| crystal | symmetry | system | functional | remark | result | lab value |
|---|---|---|---|---|---|---|
| KSbF6 (potassium hexafluoroantimonate(V)) | Fm-3m, No. 225 | - | PET-MAD-S 1.6 (machine-learned potential) | - | minimum optical phonon frequency ω_min at the Γ point (imaginary modes negative) 10.82 cm⁻¹ | - |
| Al2PSb | C2/m, No. 12 | constrained to the Ga2PSb lattice | LDA (VWN) | - | density of states within about 0.2 eV of the Fermi energy 0.375 states/eV per atom; Fermi velocity averaged over the Fermi surface 8.781 10⁵ m/s | - |
| KRb3In4Pb2Sn2 | I4mm | - | HSE06 | - | enthalpy of formation -0.23 eV/atom | - |
| ZrSn2S4Se2 | P3m1, No. 156 | -1.5% [11-20] uniaxial strain | HSE06+D3(BJ) | - | minimum optical phonon frequency ω_min at the Γ point (imaginary modes negative) 26.65 cm⁻¹ | - |
| CdNi2AuN | P4/mmm, No. 123 | - | PBEsol | - | density of states within about 0.2 eV of the Fermi energy 0.766 states/eV per atom; shear modulus (VRH average) 35.73 GPa; VRH-averaged elastic modulus E 99.87 GPa; elastic stiffness constant C11 276.2 GPa; elastic stiffness constant C12 208.8 GPa; elastic stiffness constant C13 108.2 GPa | - |
| Rh10SnPb | C2/m | - | HISS | - | density of states within about 0.4 eV of the Fermi energy 0.660 states/eV per atom | - |
| LaNi3Cu2 | P6/mmm, No. 191 | +2.4% isotropic strain within the (0001) plane | PET-OMat-S (machine-learned potential) | - | volume per atom 15.2 Å3/atom | - |
| Li2CdSnSeSTe2 | Cm, No. 8 | - | r2SCAN | - | volume per atom 28.4 Å3/atom | - |
| ScInS2 | R3m, No. 160 | -3.6% isotropic strain within the (0001) plane | r2SCAN | - | strain energy 22.39 meV/atom; average in-plane stress (σ_xx + σ_yy)/2 (tensile > 0) -4.515 GPa | - |
| Sr2TeH2 | I4/mmm, No. 139 | - | LDA | - | hole eff. mass (directional harmonic avg.) 0.621 m0 | - |
| Au3Si | P63/mmc | - | HSE06 | - | enthalpy of formation 0.20 eV/atom | - |
| ZrPdLi | Fmm2, No. 42 | - | r²SCAN+SOC | - | calculated E_gap 0.00 eV | - |
| Ti2Ir3Al | P4/mmm | - | HSE06 | without LO-TO splitting | maximum zone-center phonon frequency (no LO-TO splitting) 388 cm⁻¹ | - |
| dolomite CaMgC2O6 | - | +1% [0001] uniaxial strain | PET-OMAD-S (machine-learned potential) | - | strain energy 0.275 meV/atom; uniaxial stress (tension positive) 0.807 GPa | - |
| IrPt | Pm-3m, No. 221 | - | HSE12 | - | density of states within about 0.2 eV of the Fermi energy 0.882 states/eV per atom; Fermi velocity averaged over the Fermi surface 5.673 10⁵ m/s | - |
| Ta2RuAl3 | R-3m, No. 166 | - | r2SCAN | - | volumetric mass density 9.847 g/cm³; mean nearest-neighbour distance 2.654 Å; a 5.112 Å; cell parameter along the c axis 12.16 Å; mean distance d_avg of the 16 nearest atoms from the Ta site 3.002 Å | - |
| orthorhombic CuGeO3 | Pmma | +0.5% biaxial strain in the (001) plane | r²SCAN+rVV10 | not the ground state | calculated E_gap 0.96 eV | unstrained CuGeO3 (Pmma): optical gap 3.5 eV (roughly, at an unstated temperature, from the absorption edge) |
| K2LiScI2Br4 | I4/m, No. 87 | -0.75% isotropic strain within the (110) plane | HSE06 | - | calculated E_g^dir 4.111 eV | - |
| thortveitite-type scandium pyrosilicate | - | (001) plane strained biaxially by +2.4%, remaining dimensions unchanged | PBEsol | - | strain energy 14.57 meV/atom; average in-plane stress (σ_xx + σ_yy)/2 (tensile > 0) 8.089 GPa | - |
| Zr4PtAg | P4/mmm, No. 123 | - | r2SCAN | - | enthalpy of formation -0.44 eV/atom | - |
| Ta5Mo | C2/m, No. 12 | constrained to the V5Mo lattice | PBEsol | - | density of states within about 0.2 eV of the Fermi energy 0.809 states/eV per atom | - |
| L10 PtPd | P4/mmm, No. 123 | - | RPA@r²SCAN | - | enthalpy of formation -0.03 eV/atom | - |
| NbMoN | P4/nmm, No. 129 | +2% isotropic strain within the (001) plane | PBEsol | - | volume per atom 12.5 Å3/atom | - |
| Hf3Al4B2 | R32, No. 155 | - | PET-OMat-S (machine-learned potential) | - | shear modulus (VRH average) 73.08 GPa; VRH-averaged elastic modulus E 185.1 GPa; Γ-point frequency of the computational cell's topmost phonon branch 614.9 cm⁻¹; ν_H 0.267; longitudinal sound velocity v_l (polycrystalline) 5.355 km s⁻¹; transverse acoustic velocity v_T in polycrystalline form 3.021 km s⁻¹ | - |